Simulation summary

CoNiSn4 (space group R-3m) was studied in HISS, where its calculated band gap equals 0.00 eV.

Bi5SbS9 (space group Cm, #8) was studied in r2SCAN+D4, where its calculated band gap equals 0.92 eV.

HfTi2N3 (space group C2/m, #12) was studied in PBEsol, where its calculated band gap equals 0.00 eV.

Within rev-vdW-DF2, a free-standing 2D crystal of Hf3TiS4Se4 (space group Cm, #8) (2L) is found to have a calculated band gap of 0.23 eV.

WRu2Ni2 (space group Fmm2, #42) was studied in r²SCAN, where its calculated band gap equals 0.00 eV.

The (101) facet of ThNCl (space group P4/nmm, #129) (film thickness 10.5 Å) was studied in HSE12+SOC, where its calculated band gap equals 3.96 eV. When bulk ThNCl (P4/nmm) is measured, the band gap is 3.79 eV (UV-vis diffuse reflectance).

Within HSE06, Ga2MnWO8 (space group Cmmm, #65) is found to have a calculated band gap of 1.89 eV.

A free-standing 2D crystal of Pb2CdI6 (space group P-31m, #162) (2L) was studied in HSE06+D3, where its calculated band gap equals 3.32 eV.